Computed values

| Compound | Space group | Case | lab value | Theory | Remark | Result |
|---|---|---|---|---|---|---|
| tetragonal Ge3Si | P-4m2 | under 6 GPa pressure | - | GFN1-xTB (tight binding) | - | average volume per atom 22.2 Å^3/atom |
| tetragonal Ba2ZrGeO6 | P4/mmm | at the lattice parameters of Ba2ZrSnO6 | - | GGA-PBEsol | - | calculated electronic band gap 1.09 eV |
| CaMgZn2Cd | I-4m2 | - | - | HSE03 | - | calculated electronic band gap 0.00 eV |
| hexagonal SrAg2Al3 | P6/mmm | - | - | PET-OMAD-S (machine-learned potential) | - | Hill shear modulus 42.87 GPa; Hill Young's modulus EH 107.3 GPa; elastic constant C11 119.2 GPa; elastic constant C12 39.26 GPa; elastic constant C13 45.79 GPa; elastic constant C33 152.2 GPa |
| SrSn5 | P6/mmm | - | - | optB86b-vdW | - | formation energy from the elements -0.33 eV atom⁻¹ |
| Rh3P3I4Cl2 | Cm | - | - | r2SCAN+D3(BJ) | - | harmonic average of the effective mass of holes over crystal directions 0.774 mₑ; frequency of the highest optical mode at Γ in the computed cell 546.1 cm-1; enthalpy of mixing ΔH_mix from the P3m1 end members RhPCl2 and RhPI2 -3.560 meV per atom |
| rhombohedral ZnHg3SeTe3 | R3m | - | - | r²SCAN | - | calculated electronic band gap 0.00 eV |
| tetragonal Zr2CoAl8 | P4/mmm | - | - | GGA-PBEsol | - | density of states N(E) averaged over approximately EF ± 0.4 eV 0.373 states/eV per atom; Hill shear modulus 78.03 GPa; Hill Young's modulus EH 191.0 GPa; elastic constant C11 222.6 GPa; elastic constant C12 55.47 GPa; elastic constant C13 63.33 GPa |
| trigonal Mg4STe3 | P3m1 | - | - | GGA-PBEsol | - | static dielectric constant 8.2 |
| rhombohedral HgZnSSe | R3m | - | - | Stillinger-Weber (force field) | - | average volume per atom 24.0 Å^3/atom |
| rhombohedral BaGeF6 | R-3 | - | - | GGA-PBEsol | doubtful | harmonic average of the effective mass of holes over crystal directions 6.444 mₑ |
| tetragonal CuPtNiAl3 | P4mm | - | - | vdW-DF3-opt2 | - | density of states N(E) averaged over approximately EF ± 0.2 eV 0.297 states/eV per atom |
| Rb2InBiI6 | R3 | at 1 GPa | - | HISS+SOC | doubtful: this method may have relaxed the cell to another structure than the given one | calculated lowest direct bandgap 0.974 eV |
| MgCdHg2S4 | Pm | - | - | r2SCAN+D3(BJ)-ATM | - | electron effective mass 0.14 mₑ |
| hexagonal NbIrLi | P-62m | - | - | SG4 | - | average volume per atom 14.5 Å^3/atom |
| orthorhombic ScSi2 | Cmcm | - | ScSi2 (P6/mmm): volume = 14.97 Å³/atom (diffraction) | GGA-PBEsol | - | average volume per atom 16.2 Å^3/atom |